DFT results

With mTASK, we obtain for Hf$_4$TaSe$_5$Te$_5$ (space group P3m1, trigonal) a DOS within ~0.4 eV of E$_F$ of 0.189 states/eV per atom.

When undoped YInO3 (P63cm) is measured, the band gap is 3.8 eV (powder, diffuse reflectance edge). Calculations on substitutional Ag on the In site (Ag$_\text{In}$) in YInO$_3$ (space group Pnma, orthorhombic) (1 in 8) with HSE06 yield a calculated max. energy gap near E$_F$ of 2.066 eV and a calculated energy of the lowest unoccupied state relative to the highest occupied state of 2.066 eV.

Calculations on a 2D sheet of GeBi$_2$S$_2$Te$_2$ (space group R3m, rhombohedral) (1 layer) with LDA yield a ΔE$_f$ of -0.22 eV/atom.

Calculations on Ba$_9$In$_4$N (space group P$\bar{1}$, triclinic) with rev-vdW-DF2 yield a DOS within ~0.4 eV of E$_F$ of 0.999 states/eV per atom.

With rVV10, we obtain for a neutral Li interstitial defect (Li$_\text{i}$) in CsLaIn$_2$Br$_6$ (space group R3, rhombohedral) (40-atom cell, from the pure elements) (remark: doubtful: it includes the strain energy of another functional's geometry) a defect formation energy of -0.19 eV.

With LDA, we obtain for a neutral Y-on-Sc antisite in YScO2 (space group R-3m) (28-atom cell, from the pure elements) (remark: doubtful: it includes the strain energy of another functional's geometry) a defect formation energy of -0.07 eV.

Calculations on Sc$_4$RuCu$_2$Ga (space group R$\bar{3}$m, rhombohedral) with PBEsol (remark: without LO-TO splitting) yield a maximum zone-center phonon frequency (no LO-TO splitting) of 254 cm^-1.

In experiments on CdGeP2 (I-42d), the volume is 22.15 Å³/atom (diffraction). Calculations on chalcopyrite CdGeP2 (space group I-42d) with PET-MAD-S 1.6+D3(BJ) (machine-learned potential) yield a mean atomic volume of 22.1 Å³/atom.

Calculations on a (110) slab of Sc$_3$Se (space group I$\bar{4}$, tetragonal) (7.8 Å film) with N12 (remark: doubtful: the result may have an error that comes from the set-up or the analysis) yield a work function φ of 2.64 eV.

With r²SCAN, we obtain for Pd10CdNi (space group C2/m) a mean nearest-neighbour (NN) distance of nickel for a coordination number of 12 of 2.731 Å and a mean nearest-neighbour (NN) distance of cadmium for a coordination number of 12 of 2.803 Å.

Calculations on SnPt$_3$Se$_8$ (space group P$\bar{3}$m1, trigonal) with HSE06+D3(BJ) yield a DOS within ~0.4 eV of E$_F$ of 0.076 states/eV per atom.

With SevenNet-l3i5 (machine-learned potential), we obtain for Zr3Rh2PdAlIn2 (space group Amm2) a ΔE$_f$ of -0.74 eV/atom.